Calculated properties

Compound & Space group & System & Method & Remark & Result & experiment \\
\hline
AgInSi & I4mm, No. 107 & - & PW91 & - & density of states within about 0.2 eV of the Fermi level 0.443 states/eV per atom; mean Fermi velocity 9.677 10⁵ m/s & - \\
Pb$_{5}$Ge$_{7}$ & C2, No. 5 & - & DFT-LDA & - & density of states within about 0.4 eV of the Fermi level 0.452 states/eV per atom & - \\
Cs2PbF6 & Fm-3m & - & PBE+D3(BJ) & - & energy of formation -2.44 eV per atom & - \\
VReS3Se & P3m1 & - & DFT-LDA & doubtful: it includes the strain energy of another functional's geometry & energy of formation -0.76 eV per atom & - \\
ordered CdS$_{0.5}$Se$_{0.5}$ & P4/mmm, No. 123 & - & MACE-MPA-0 (machine-learned potential) & - & volume 22.3 Å³ per atom & - \\
ordered Ge$_{0.25}$Si$_{0.75}$O$_{2}$ & C2/m, No. 12 & +2% uniaxial strain along [001], other dimensions held & DFT (PBE) & - & mean electron mass 0.41 electron masses & - \\
BaPI & Cc, No. 9 & +0.8% biaxial strain in the (010) plane & PW91 & - & volume 37.2 Å³ per atom & - \\
InGaSbAs & P3m1, No. 156 & - & PET-OMAD-S+D3(BJ) (machine-learned potential) & - & volume 27.5 Å³ per atom & - \\
Pb$_{3}$HgTe$_{4}$ & R3m, No. 160 & - & SevenNet-0 (machine-learned potential) & - & volume 44.4 Å³ per atom & - \\
ReMo$_{3}$S$_{8}$ & P$\bar{6}$m2, No. 187 & - & PBE+D3(BJ) & - & density of states within about 0.4 eV of the Fermi level 0.256 states/eV per atom; spin polarisation near the Fermi level 7.88 %; largest spin moment on one atom 0.178 μB & - \\
FeRu & Fd$\bar{3}$m, No. 227 & - & DFT-LDA & not the ground state; doubtful & volume 11.6 Å³ per atom & - \\
NbW$_{3}$S$_{8}$ & P$\bar{6}$m2, No. 187 & -2% biaxial strain in the (0001) plane & GFN1-xTB (tight binding) & - & theoretical band gap 0.00 eV & - \\
MoNbCN & P4/mmm, No. 123 & - & DFT (PBEsol) & - & density of states within about 0.2 eV of the Fermi level 0.632 states/eV per atom; mean Fermi velocity 5.266 10⁵ m/s & - \\
SnSiGe2 & Cm & +1% biaxial strain in the (001) plane & DFT (r2SCAN) & - & lattice constant a 13.77 Å; lattice constant b 4.156 Å; lattice constant c 7.116 Å; density 4.842 g/cm³; mean distance to the nearest neighbour 2.469 Å; shortest distance from Si to its first shell of neighbours 2.395 Å & - \\
RuNbO$_{4}$ & Cmmm, No. 65 & - & DFT (PBEsol) & - & longest distance from Ru to its first shell of neighbours 2.008 Å & - \\
Ba2HfZrO6 & R-3m & on the lattice of Pb2HfZrO6 & AM05 & - & theoretical smallest direct gap 3.262 eV & - \\
CuSnAl$_{4}$O$_{8}$ & C2/m, No. 12 & - & DFT (PBE) & - & density of states within about 0.4 eV of the Fermi level 0.182 states/eV per atom & - \\
Ti$_{3}$HfCN$_{3}$ & Amm2, No. 38 & +2.25% biaxial strain in the (100) plane & vdW-DF-C09 & - & volume 10.5 Å³ per atom & - \\
ordered Ge$_{0.5}$Sn$_{0.5}$Se$_{2}$ & - & free-standing 2D crystal, +0.8% biaxial strain in its plane & DFT-LDA & - & ionization potential 5.96 eV & - \\
ordered W$_{0.5}$Mo$_{0.5}$O$_{3}$ & P4mm, No. 99 & - & DFT-LDA & - & lowest optical phonon at the zone centre (negative if imaginary) -804.4 cm⁻¹ & - \\
BeCd$_{2}$S$_{2}$Se & P3m1, No. 156 & - & DFT (PBE) & - & bulk modulus 55 GPa & - \\
BaFCl & P4/nmm & - & DFT-LDA & - & volume 21.9 Å³ per atom & volume = 23.25 Å³/atom (diffraction) \\
Pb$_{2}$ZrTiO$_{6}$ & P4/mmm, No. 123 & - & MACE-MPA-0 (machine-learned potential) & - & shear modulus (Hill average) 78.98 GPa; Young's modulus (Hill average) 204.5 GPa; elastic constant C11 272.3 GPa; elastic constant C12 122.6 GPa; elastic constant C13 105.8 GPa; elastic constant C33 283.2 GPa & PbZr0.5Ti0.5O3 (alloy): shear modulus = 30 GPa (ceramic, sample possibly porous) \\
CdCl$_{2}$ & - & free-standing 2D crystal, +2% biaxial strain in its plane & PW91 & - & ionization potential 8.15 eV & - \\